{"compound": "ZrNiAl-type LaPtSn", "system": "(11-21) facet", "method": "RPBE", "DFT (RPBE) adsorption energy for H* [eV]": -0.37, "E_ads of OH (RPBE) [eV]": -1.27, "relative adsorption energy E_ad(H) − E_ad(OH) at the RPBE level [eV]": 0.90}
{"compound": "Sr2BeSi2O7", "space_group": "P-42_1m, tetragonal", "method": "r2SCAN meta-GGA", "modulus of elasticity in shear [GPa]": 63, "Young's modulus [GPa]": 160}
{"compound": "PbZr7O8Se8", "space_group": "R3, rhombohedral", "system": "nonmagnetic calculation", "method": "r²SCANh", "computed VBM–CBM gap [eV]": 0.8}
{"compound": "NiBi3", "space_group": "Im-3", "method": "r²SCAN+rVV10", "modulus of elasticity in shear [GPa]": 28, "Young's modulus [GPa]": 75}
{"compound": "Li2FeI4", "space_group": "P-42m, tetragonal", "method": "r2SCAN meta-GGA", "ΔH_f [eV per atom]": -0.9}
{"compound": "TaW7", "space_group": "P4/mmm, tetragonal", "system": "(312) facet", "method": "r2SCAN meta-GGA", "surface energy [J m⁻²]": 3.7}
{"compound": "Na3Sr9Rh2", "space_group": "P-3m1, trigonal", "method": "r2SCAN meta-GGA", "modulus of elasticity in shear [GPa]": 8, "Young's modulus [GPa]": 20}
{"compound": "ZrTc2", "space_group": "P63/mmc", "system": "(10-12) surface", "method": "r2SCAN meta-GGA", "surface energy [J m⁻²]": 2.6}
{"compound": "Hf7Au10", "space_group": "Cmce", "method": "r2SCAN meta-GGA", "bulk modulus K [GPa]": 167}
{"compound": "PdAsSe", "space_group": "P2_13, cubic", "system": "(100) facet", "method": "the study of adsorption in HSE06+D4 (starting from r²SCAN's structures)", "OH adsorption energy (HSE06+D4) [eV]": 0.12, "HSE06+D4 adsorption energy of oxygen [eV]": 1.53, "E_ads(O) − E_ads(OH) (HSE06+D4) [eV]": 1.40}
{"compound": "Mn2Ga2Si", "space_group": "P-3m1, trigonal", "system": "(11-21) facet", "method": "r2SCAN meta-GGA", "surface energy [J m⁻²]": 1.3}
{"compound": "RbTiWO5F", "space_group": "Ima2, orthorhombic", "system": "(211) facet", "method": "r2SCAN meta-GGA", "surface energy [J m⁻²]": 0.7}
{"compound": "Li5NbO5", "space_group": "C2/m, monoclinic", "method": "r2SCAN meta-GGA", "cell volume per atom [Å³/atom]": 10}
{"compound": "LaAuCd", "space_group": "P-62m, hexagonal", "system": "neutral Vac_{La}", "method": "r2SCAN meta-GGA", "vacancy-induced change in total magnetic moment [Bohr magnetons]": 0.00}
{"compound": "Zr8Ge7MoO32", "space_group": "I-4", "method": "DFT (PBEsol)", "net magnetic moment μ [Bohr magnetons per atom]": 0.0}
{"compound": "zinc orthotitanate (Zn2TiO4)", "space_group": "P4_322, tetragonal", "method": "HSE06 hybrid DFT", "computed E_g^dir [eV]": 4.17, "expt.": "Zn2TiO4 (cubic inverse spinel, Fd-3m): optical gap = 3.44 eV (direct Tauc plot, phase assigned within multiphase powder, diffuse reflectance Tauc plot)"}
{"compound": "CuIn2AsTe2", "space_group": "Imm2, orthorhombic", "method": "r²SCAN+rVV10", "bulk modulus K [GPa]": 51}
{"compound": "Tb2GaSe", "space_group": "Cmcm, orthorhombic", "method": "r2SCAN meta-GGA", "remark": "4f levels left out", "computed VBM–CBM gap [eV]": 0.0}
{"compound": "NaTlBi4", "space_group": "Cmcm", "system": "(201) surface", "method": "r²SCAN+rVV10", "remark": "perhaps lowered by a distortion", "surface energy [J m⁻²]": 0.4}
{"compound": "nickel tungstate (NiWO4)", "space_group": "P2_1/c, monoclinic", "method": "r²SCAN+U+rVV10", "bulk modulus K [GPa]": 195, "expt.": "NiWO4 (monoclinic wolframite, P2/c): bulk modulus = 137 GPa (powder, high-pressure synchrotron XRD)"}
{"compound": "CsW2O6", "space_group": "Fd-3m, cubic", "method": "r2SCAN meta-GGA", "elongation of the equilibrium morphology": 1, "equilibrium crystal shape (ECS) flatness": 1, "Wulff-averaged surface energy [J m⁻²]": 0.639, "formation energy ΔE_f for a 5 nm crystallite [eV per atom]": -2.269, "sphericity (Wulff construction)": 0.96}
{"compound": "Mg2HgSe3", "space_group": "Cc", "method": "r²SCAN+rVV10", "cell volume per atom [Å³/atom]": 27}
{"compound": "RbZn4P3", "space_group": "P4/mmm, tetragonal", "method": "HSE06 hybrid DFT", "computed VBM–CBM gap [eV]": 1.0}
{"compound": "Zr4AlN2", "space_group": "P6_3/mmc, hexagonal", "system": "neutral Vac_{N}", "method": "r2SCAN meta-GGA", "vacancy-induced change in total magnetic moment [Bohr magnetons]": -2.42}
{"compound": "Ba3Ta4O12", "space_group": "P4/mmm, tetragonal", "method": "r2SCAN meta-GGA", "net magnetic moment μ [Bohr magnetons per atom]": 0.0}
{"compound": "BaY2Se4", "space_group": "Pnma, orthorhombic", "method": "a fit to the RPA's screening (on r²SCAN's bands)", "range-separation parameter μ [Å⁻¹]": 1.22}
{"compound": "La8Hf15Ir16Cu", "space_group": "P-4m2", "method": "DFT (PBEsol)", "computed VBM–CBM gap [eV]": 0.0}
{"compound": "YBi12Sc11O48", "space_group": "C2, monoclinic", "method": "r²SCANh", "cell volume per atom [Å³/atom]": 13}
{"compound": "Na2Sn(C2O4)2", "space_group": "C2/c, monoclinic", "method": "r2SCAN meta-GGA", "computed VBM–CBM gap [eV]": 3.1}
{"compound": "MgHg4Te5", "space_group": "I-4m2", "method": "r2SCAN meta-GGA", "modulus of elasticity in shear [GPa]": 14, "Young's modulus [GPa]": 37}
{"compound": "alpha-yttrium disilicate", "system": "N_{Si}", "method": "the study of a defect in HSE06 (with r²SCAN's lattice and size correction)", "E_C − E_D (HSE06) [eV]": 3.22, "defect acceptor ionization energy E_A − E_V calculated with HSE06 [eV]": 3.33, "deepest defect transition level measured from the nearer of the VBM and CBM (HSE06) [eV]": 3.22}
{"compound": "Ba3Sn2", "space_group": "R-3, rhombohedral", "method": "r2SCAN meta-GGA", "density [g/cm^3]": 4.75, "decomposition energy (negative if stable) [meV atom⁻¹]": 68, "cohesive energy [eV per atom]": 3.26, "DOS at E_F [per eV per atom]": 0.56}